Calculated properties

According to DFT-LDA, LaPd3In2 in P63/mmc has a mean density of states in a window of roughly ±0.4 eV centred on E_F of 0.531 states/eV per atom. According to r²SCAN+rVV10, a Bi-on-Te substitution in BeCu₂SnTe₄ in I4̄, No. 82 (1 in every 16 substituted) has a calculated HOMO-LUMO gap of 0.000 eV. At the SevenNet-l3i5 (machine-learned potential) level, Ru₂CoAl₃ in P4/mmm, No. 123 shows a Hill-averaged shear modulus G_H of 80.05 GPa, an isotropic Young's modulus in the Voigt–Reuss–Hill (VRH) scheme of 212.7 GPa, an elastic stiffness constant C11 of 324.7 GPa, an elastic stiffness constant C12 of 143.6 GPa, an elastic stiffness constant C13 of 149.2 GPa and an elastic stiffness constant C33 of 327.7 GPa. At the r²SCAN+SOC level, MnFePd₄Al₈ in P2/m, No. 10 shows a calculated E_gap of 0.00 eV. According to r2SCAN meta-GGA, BeCdSn2As4 in C2 has a cell length a of 8.266 Å, a b of 11.78 Å, a unit-cell edge length c of 5.845 Å, a ρ of 5.432 g cm⁻³, a mean nearest-neighbour (NN) spacing of 2.421 Å and a mean separation ⟨d⟩ between tin and its 4 closest neighbors of 2.630 Å. At the r2SCAN meta-GGA level, a Bi-on-Sn substitution in chalcopyrite CdSnAs₂ in I4̄2d, No. 122 (1 in every 8 substituted) shows a calculated HOMO-LUMO gap of 0.000 eV. According to HSE06 hybrid DFT, the (110) surface of CoNiCuAl3 in P4mm (8.1 Å film) (remark: doubtful) has a work function φ of 4.78 eV. According to DFT (PBEsol), Ba2H3I in P-3m1 has a V/N of 22.4 A^3/atom. According to MACE-MPA-0 (machine-learned potential), Ba4MnNi3As4N2 in P1 has a Hill-averaged shear modulus G_H of 22.62 GPa, an isotropic Young's modulus in the Voigt–Reuss–Hill (VRH) scheme of 57.97 GPa, a maximum zone-centre phonon frequency ω_max of the modelled cell of 782.4 1/cm, a ν (Hill average) of 0.281, a polycrystalline longitudinal sound velocity of 3.488 km/s and a S-wave velocity of the polycrystalline material of 1.924 km/s. According to BLYP, the (10-11) surface of Mg2Sc2Ag3 in R-3m (8.1 Å film) (remark: doubtful: it includes the strain energy of another functional's geometry) has a surface energy of 0.92 J m-2. At the r²SCAN+SOC level, a neutral missing Sr atom in SrZnSb₂ in I4/mmm, No. 139 (40-atom supercell, elemental reference states) (remark: doubtful: it includes the strain energy of another functional's geometry) shows an energy of formation of 3.29 eV. At the GAM level, a B-on-C substitution (site 1 of 3) in EuH₂C₂O₆ in Amm2, No. 38 (1 in every 8 substituted) (remark: doubtful: it includes the strain energy of another functional's geometry) shows an energy of substitution of -2.53 eV. At the MACE-MPA-0 (machine-learned potential) level, SrZrPd₂ in P4/mmm, No. 123 shows a bulk modulus B_0 of 65 GPa. According to PET-OMat-S (machine-learned potential), LaAgSeTe in P21/c has an E_form of -1.22 eV/atom. At the DFT (PBEsol) level, an In-on-Sn substitution (next to 3 Au and 3 Cu) in AuCu₂Sn₃ in P6₃/mmc, No. 194 (1 in every 18 substituted) shows a cell length a of 4.176 Å, a unit-cell edge length c of 15.57 Å, an average distance from the dopant site to its 6 nearest neighbors of 2.762 Å and a relative change in volume per atom of -0.185 %. At the r2SCAN meta-GGA level, a neutral At vacancy (next to 3 K and 3 Rb) in Rb2KAt3 in P-3m1 (24-atom cell) (remark: doubtful: the moment doesn't fit the electron count, so bands are partly filled on this k-mesh) shows a net μ_spin per cell of 0.889 Bohr magnetons and a largest on-site spin moment of 0.024 Bohr magnetons. According to DFT (PBEsol), a neutral missing Zr atom in ZrNi₄Ag in F4̄3m, No. 216 (24-atom supercell, elemental reference states) has an energy of formation of 5.37 eV. According to r²SCAN+rVV10, the Y₃Sc₇ (010) surface in C2/m, No. 12 (4.7 Å thick film) has a surface energy of 1.18 J m-2. In experiments on LiCl (Fm-3m), the formation enthalpy is -408.5 kJ/mol (compiled standard enthalpy). At the HSE06 hybrid DFT level, LiCl in P6₃/mmc, No. 194 shows an E_form of -1.91 eV/atom. At the BEEF-vdW level, LaCuGa₆ in P4/mmm, No. 123 shows a mean density of states in a window of roughly ±0.4 eV centred on E_F of 0.281 states/eV per atom. At the r2SCAN meta-GGA level, B substituting for C (2-fold site) in CsC2N5 in C2/c (1 in 8) shows a net μ_spin per cell of 1 Bohr magnetons and a largest on-site spin moment of 0.368 Bohr magnetons. According to r2SCAN meta-GGA, the LaAu₄AgGa₂ (112̄0) surface in R3̄m, No. 166 (6.7 Å thick film) has a mean density of states in a window of roughly ±0.2 eV centred on E_F of 0.395 states/eV per atom. At the r2SCAN meta-GGA level, CaMgAg₂Au₃ in C2, No. 5 shows a mean density of states in a window of roughly ±0.4 eV centred on E_F of 0.306 states/eV per atom and a mixing energy relative to CaMgAg₅ and CaMgAu₅ in the I4̄m2 structure of -52.44 meV atom⁻¹. According to HISS, the CuSnSb (110) surface in F4̄3m, No. 216 (9.1 Å thick film) (remark: doubtful) has a work function φ of 4.62 eV. According to HSE06 hybrid DFT, the FrK₂NbO₄ (100) surface in I4̄2m, No. 121 (6.5 Å thick film) has a calculated minimum direct band gap of 4.303 eV. At the DFT (PBEsol) level, Mn₂Zr₂CGe₂ in I4/mmm, No. 139 shows a calculated E_gap of 0.00 eV. According to rVV10, a vanadium-on-Mo substitution (site 3 of 4) in TaMo₄Se₁₀ in P1, No. 1 (1 in every 8 substituted) has a cell length a of 5.879 Å, a b of 6.723 Å, a unit-cell edge length c of 8.993 Å, an average distance from the dopant site to its 6 nearest neighbors of 2.532 Å and a relative change in volume per atom of -0.187 %. According to HSE06 hybrid DFT, a N-on-O substitution in Ag₂NiO₂ in R3̄m, No. 166 (12.5% N substitution) has a largest on-site spin moment of 1.586 Bohr magnetons. At the r2SCAN meta-GGA level, the SrZn₂Al₅ (010) surface in Immm, No. 71 (18.3 Å thick film) shows a surface energy of 0.90 J m-2. According to r2SCAN meta-GGA, a Lu-on-Y substitution (site 2 of 2) in SrY₄Se₅ in R3̄m, No. 166 (25% Lu substitution) has a mean density of states in a window of roughly ±0.4 eV centred on E_F of 0.397 states/eV per atom. At the DFT (PBEsol) level, the TiCo₂Al₂ (112̄0) surface in R3m, No. 160 (4.1 Å thick film) (remark: doubtful: the cells may differ in a second way, such as a distortion that only some of them made, so their differences needn't come from the stated change) shows a surface energy of 1.90 J m-2. According to r²SCAN+D3(BJ), a neutral missing Sn atom (4-fold site) in Nb₄Pt₅Sn₅ in I4̄, No. 82 (28-atom supercell, elemental reference states) (remark: doubtful: it includes the strain energy of another functional's geometry) has an energy of formation of 4.97 eV.